Calculations on C16Co3CrNO14 [P21/m] (at 2 GPa) with r2SCAN+rVV10 yield a cell volume per atom of 13.3 Å³/atom. With rVV10, we obtain for monoclinic C₁₂H₈AgN₅O₃ [C2] (under an applied pressure of 3 GPa) (remark: doubtful) a harmonic mean of the directional hole effective masses of 3.643 m0. With PET-OMat-S (machine-learned potential), we obtain for trigonal Al3 Cu2 [P3̄m1] ((101̄0) in-plane biaxial strain of +0.8%) an elastic strain energy of 0.908 meV atom⁻¹ and an average in-plane stress (tensile positive) of 1.233 GPa. Calculations on hexagonal Br3 Np1 [P6₃/m] with HSE06 yield a calculated band gap Eg of 3.31 eV. With r2SCANh, we obtain for monoclinic ordered Sr₂AlGeAs₀.₅P₀.₅ [Pm] a strong optical absorption onset E_onset at 10 μm⁻¹ of 1.537 eV, a reflectance at 589 nm of 33.49 %, a refractive index n (λ = 589 nm) of 3.376, a refractive index n (λ = 193 nm) of 1.392 and an optical constant k at λ = 193 nm of 1.990. With SCAN, we obtain for Ga5AlN2As4 [Cm] a density of electronic states g(E) within roughly 0.4 eV on either side of the Fermi level of 0.027 states/eV per atom. Experiment gives SnSSe (alloy, P-3m1) a band gap of 1.59 eV (nanostructure, diffuse reflectance). Calculations on SnSSe [Pm] with HSE06 yield a calculated band gap Eg of 1.35 eV. Calculations on tetragonal Al5 Co4 Ir1 [P4/mmm] with MACE-MPA-0 (machine-learned potential) yield a formation energy from the elements of -0.67 eV atom⁻¹.